Simulation summary

r²SCAN gives Pb2CuP2O8 (space group C2/m) a mean atomic volume of 14.7 Å3/atom.
r²SCAN+rVV10 predicts that ZnGa3Sb4 (space group I-42m) has a mean atomic volume of 28.1 Å3/atom.
r²SCAN gives ordered Hf0.5Ti0.5Nb (space group F-43m) a mean atomic volume of 19.0 Å3/atom.
r²SCAN+rVV10 predicts that InAg2Se2S (space group Cc) has a mean atomic volume of 25.6 Å3/atom.
r²SCAN gives In2PdCa8 (space group C2/m) a mean atomic volume of 32.0 Å3/atom.
r²SCAN+rVV10 gives FrCuS3 (space group C2/c) a mean atomic volume of 25.1 Å3/atom.
r²SCAN+rVV10 gives C18H11F (space group P2_1) a mean atomic volume of 10.1 Å3/atom.
r²SCAN gives Mn6TmGe6 (space group P6/mmm) a mean atomic volume of 14.4 Å3/atom. When it is measured, the volume is 14.72 Å³/atom (diffraction).
r²SCAN predicts that Np2PdKS4 (space group Cmcm) has a mean atomic volume of 24.1 Å3/atom.
r²SCAN predicts that Sn3La5Ca (space group P6_3/mcm) has a mean atomic volume of 32.3 Å3/atom.
r²SCAN gives ScCo2RuB (space group P4/mmm) a mean atomic volume of 12.3 Å3/atom.
r²SCAN predicts that V3CS3 (space group P2_1/m) has a mean atomic volume of 14.2 Å3/atom.
r²SCAN gives Mo2GeC (space group P63/mmc) a mean atomic volume of 13.3 Å3/atom.
r²SCAN+U gives NpLi2Cl6 (space group P4_2/mnm) a mean atomic volume of 24.3 Å3/atom.
r²SCAN predicts that EuGa3B4O12 (space group C2) has a mean atomic volume of 9.7 Å3/atom.
r²SCAN gives Co5Ir (space group Amm2) a mean atomic volume of 11.4 Å3/atom.
r²SCAN gives Ru3Zr7 (space group P6_3mc) a mean atomic volume of 20.6 Å3/atom.
r²SCAN+rVV10 gives Sn2SiS4 (space group P2_1/m) a mean atomic volume of 24.1 Å3/atom.
r²SCAN gives GaVZr (space group Pnma) a mean atomic volume of 17.6 Å3/atom.
r²SCAN predicts that Au5Mg3 (space group Cmmm) has a mean atomic volume of 17.4 Å3/atom.
r²SCAN predicts that Ga3Mn4Y2C3 (space group C2) has a mean atomic volume of 13.6 Å3/atom.
r²SCAN predicts that Al3Zr3N (space group Fd-3m) has a mean atomic volume of 16.5 Å3/atom.
r²SCAN gives Al4Cu2Ca (space group Pnma) a mean atomic volume of 17.4 Å3/atom.
r²SCAN gives RhPt2Cu (space group R-3m) a mean atomic volume of 14.1 Å3/atom.